DFT results

As measured, unstrained LaNbO4 (monoclinic fergusonite, C2/c) has a band gap of 4.35 eV (powder, UV-vis diffuse reflectance). At the HSE06 level, LaNbO4 [I41/a] (+1.5% biaxial strain in the (001) plane) shows a calculated smallest direct gap of 5.708 eV.
According to PBE, SnGe [C2/m, monoclinic] (+4.5% (010) biaxial strain) (remark: doubtful) has a mean Fermi velocity of 8.922 10⁵ m/s.
At the HSEsol level, bismuth oxyselenide [I4/mmm, tetragonal] (uniaxial [001] strain of +1.5%, laterally clamped) shows a calculated smallest direct gap of 1.982 eV.
According to LAK, PtPdNi2 [Cm, monoclinic] (moments aligned ferromagnetically) has a density of states within about 0.2 eV of the Fermi level of 0.622 states/eV per atom, a mean Fermi velocity of 3.896 10⁵ m/s, a spin polarisation near the Fermi level of -62.01 % and a largest spin moment on one atom of 1.051 μB.
At the PBE level, HfNbC2 [Imma, orthorhombic] shows a formation energy of -0.8 eV per atom.
At the PBEsol level, Hf4Sn2SiGeO16 [P-4m2, tetragonal] (uniaxial strain ∥ [100]: -2%) (remark: doubtful: the cells may differ in a second way, such as a distortion that only some of them made, so their differences needn't come from the stated change) shows an energy relative to the unstrained cell of 2.326 meV/atom and a uniaxial stress, positive in tension of -4.432 GPa.
At the r2SCAN level, a sheet of InGaSe2 (remark: doubtful) shows an electron affinity of 4.3 eV.
According to PBEsol, CdZn3S3Se [P3m1, trigonal] (+3% (0001) biaxial strain) has a strain normal to the (0001) plane of -1.968 %.
According to PBEsol, Zr2InBiTe2 [P-4m2, tetragonal] has a volume of 24 Å³ per atom.
According to PBE, Bi3InN4 [I4/mmm, tetragonal] (at the lattice parameters of Y3InN4) has a density of states within about 0.2 eV of the Fermi level of 0.088 states/eV per atom.
At the optB86b-vdW level, GeSi2 [C2/m, monoclinic] (uniaxial strain ∥ [100]: +3.6%) shows a volume of 22 Å³ per atom.
At the PW91 level, a sheet of H2MnO2 shows a largest spin moment on one atom of 4.609 μB.